BaCuNiF6 (C2) by DFT (PBEsol) → lattice constant a 5.457 Å, lattice constant b 8.957 Å, lattice constant c 5.536 Å, density 4.588 g/cm³, mean distance to the nearest neighbour 2.015 Å, mean distance from Cu to its 6 nearest neighbours 2.055 Å
Ti3GaO (Cmcm) by r2SCAN meta-GGA → lattice constant a 3.110 Å, lattice constant b 10.54 Å, lattice constant c 8.228 Å, density 5.649 g/cm³, mean distance to the nearest neighbour 2.214 Å, mean distance from Ga to its 8 nearest neighbours 2.657 Å [measured: a = 3.095, b = 10.644, c = 8.321 Å (on the paper's own axes)]
InAu2Bi (Cm) by r2SCAN meta-GGA → lattice constant a 7.161 Å, lattice constant b 4.112 Å, lattice constant c 7.078 Å, density 12.17 g/cm³, mean distance to the nearest neighbour 2.845 Å, mean distance from Bi to its 7 nearest neighbours 3.054 Å
Mn2Fe2Ni3 (I4mm) by DFT (PBEsol) (remark: doubtful) → lattice constant a 2.436 Å, lattice constant c 24.58 Å
In2AlSb3 (Cmc21), Zn substituting for Al, 1 in 4 by DFT (PBEsol) → lattice constant a 5.910 Å, lattice constant b 6.084 Å, lattice constant c 17.06 Å, mean distance from the doped site to its 8 nearest neighbours 3.056 Å, change in volume per atom -0.574 %
Hf2Ti2Al3 (Cmmm) by r2SCAN meta-GGA → lattice constant a 5.248 Å, lattice constant b 9.090 Å, lattice constant c 5.154 Å
ordered Hf0.75Ti0.25S2 (P2) by r2SCAN meta-GGA → lattice constant a 5.679 Å, lattice constant b 7.168 Å, lattice constant c 6.284 Å
BaMg6Al2 (P4/mmm) by r2SCAN meta-GGA → lattice constant a 4.822 Å, lattice constant c 9.739 Å